crystal, functional, lattice constant a [Å], lattice constant b [Å], lattice constant c [Å], density [g/cm³], mean distance to the nearest neighbour [Å], experiment
oxammite (C2H10N2O5), r2SCAN+D3(BJ), 7.962, 10.29, 3.646, 1.580, 1.097, "a = 8.027, b = 10.298, c = 3.816 Å (diffraction, on the paper's own axes)"